- tetragonal RuIrO4 (space group P-421m), neutral Ru_Ir defect, 24-atom supercell, referenced to the pure elements: PBEsol formation energy E_f -0.77 eV
- orthorhombic TiPtSiGe (space group Pmc21): PET-OMAD-S (machine-learned potential) (remark: doubtful: it relaxed to a cell whose proportions differ from the given one's by over 8%) isotropic shear modulus μ (Hill approximation) 60.85 GPa, Hill Young's modulus E_H 160.5 GPa, ν_VRH 0.319, longitudinal sound velocity v_l (polycrystalline) 4.975 km s⁻¹, transverse acoustic velocity v_T in polycrystalline form 2.566 km s⁻¹, Debye temperature derived from elastic moduli 343.5 K
- ZrSnGeSi3N8 (space group R3m): PET-MAD-S 1.6 (machine-learned potential) C44 130.9 GPa, maximum zone-centre vibrational frequency of the computational cell 914.0 cm⁻¹, Sn2GeSi3N8–Zr2GeSi3N8 mixing energy (R3m endmembers as reference) 6.546 meV per atom, ν_VRH 0.249, longitudinal sound velocity v_l (polycrystalline) 8.681 km s⁻¹, transverse acoustic velocity v_T in polycrystalline form 5.015 km s⁻¹
- W2Te3S, 2D sheet: LDA EA 3.99 eV
- monoclinic PdNiSi2 (space group P21/m), (001) face, 5.9 Å slab: r2SCAN (remark: doubtful: it includes the strain energy of another functional's geometry) surface energy 1.78 J/m^2
- NaCl-type ytterbium monosulfide, (001) face, 8.5 Å slab: r2SCAN electron work function 2.31 eV
- GaNbO4 (space group I-4m2), (100) surface, 3.8 Å film: HSE06@PBE ionization potential 9.12 eV
- Y3Sc4InN8 (space group Pmmm), neutral Y vacancy (site 2 of 3), 32-atom cell: PBEsol (remark: doubtful: the moment doesn't fit the electron count, so bands are partly filled on this k-mesh) net spin magnetic moment per cell 0.525 Bohr magnetons, maximum site-projected spin moment 0.082 Bohr magnetons
- MgZn2-type KAu2, (10-10) face, 15.0 Å slab: CHGNet 0.3.0 (machine-learned potential) surface energy 0.14 J/m^2
- LaBi2GaBr3 (space group P4/mmm): r2SCAN volume 34.3 Å3/atom
- monoclinic SiGe (space group Cm), (010) face, 7.9 Å slab, dangling bonds saturated with H: PBE EA 3.46 eV
- Fe8CN (space group Fm-3m), Ni substituting for Fe (14-fold site), 6.25% Ni: PBE mean density of states in a window of roughly ±0.4 eV centred on E_F 0.984 states/eV per atom, spin polarization near the Fermi level -33.11 %, net spin magnetic moment per cell 34.69 Bohr magnetons, maximum site-projected spin moment 2.993 Bohr magnetons
- alpha-TiNBr (space group Pmmn), sheet, 1 layer: PBEsol EA 5.81 eV
- rhombohedral YLuO3 (space group R3c): PBEsol average ε_∞ 4.168, directionally averaged long-wavelength refractive index 2.042, birefringence (n_e − n_o) -0.054
- rutile (titanium dioxide), (110) face, 9.7 Å slab: LDA EA 6.33 eV [observed: TiO2 (rutile, P42/mnm): electron affinity = 3.9 eV (approximate)]
- trigonal Ti3VAl2C2 (space group P3m1), Mn_Ti defect (site 3 of 3), on 1 of 12 sublattice sites: r2SCAN+rVV10 mean density of states in a window of roughly ±0.4 eV centred on E_F 0.414 states/eV per atom, spin polarization near the Fermi level -0.65 %, net spin magnetic moment per cell 3.083 Bohr magnetons, maximum site-projected spin moment 2.854 Bohr magnetons
- BiTeI (space group P3m1), sheet, 2 layers: HSEsol (remark: doubtful) ionization potential 5.52 eV
- beta-molybdenum digermanide (space group I4/mmm), Bi_Ge defect, on 1 of 18 sublattice sites: MACE-MPA-0 (machine-learned potential) substitution energy 2.20 eV
- L10 NiFe: vdW-DF2 computed E_g 0.00 eV
- α-iron: WC mean density of states in a window of roughly ±0.2 eV centred on E_F 0.973 states/eV per atom, Fermi velocity averaged over the Fermi surface 3.979 10⁵ m/s, spin polarization near the Fermi level 46.47 %, maximum site-projected spin moment 2.232 Bohr magnetons [observed: ordered moment = 2.2 μB (bcc, for Fe, 0 K, neutron diffraction)]
- Mn3Co2Ni7 (space group P2/m), neutral Ni vacancy (site 5 of 5), 24-atom cell, from the pure elements: SevenNet-0 (machine-learned potential) formation energy E_f 1.01 eV
- AgCuGa2O4 (space group P-6m2): SevenNet-0+D3(BJ) (machine-learned potential) enthalpy of formation -1.34 eV atom⁻¹
- orthorhombic PdAuSn8 (space group C222), (010) face, 5.8 Å slab: PBE surface energy 0.26 J/m^2
- AlGa7Te2Se2S4, sheet: MACE-MPA-0 (machine-learned potential) enthalpy of mixing from the two-dimensional end members Al4TeSeS2 and Ga4TeSeS2 of the same structure type 0.421 meV per atom
- triclinic ZrHfTi2O8 (space group P-1): PBE ZrTi3O8–ZrHf3O8 mixing energy (C2/m endmembers as reference) 6.017 meV per atom
- monoclinic MgZnSiO4 (space group C2/m): r2SCAN volume 10.5 Å3/atom
- orthorhombic ZrNbZn2 (space group Amm2), (010) face, 7.9 Å slab: PBE surface energy 1.60 J/m^2
- orthorhombic cadmium antimonide (CdSb) (space group Pbca), (001) face, 8.5 Å slab: revPBE computed E_g 0.71 eV [observed: bulk CdSb (orthorhombic, Pbca): band gap = 0.48 eV]
- trigonal Ti2NCl (space group P-3m1), (10-10) face, 7.9 Å slab: PBE electron work function 4.58 eV
- monoclinic Bi5SbTe9 (space group Cm): PBE0@PBE computed E_g 1.04 eV
- monoclinic CoNiGeSi (space group P21), (100) face, 4.5 Å slab: r2SCAN electron work function 4.66 eV
- 3R-niobium diselenide, 2D sheet, number of layers: 3: LDA electron work function 5.82 eV [observed: NbSe2 (P63/mmc): work function = 5.9 eV]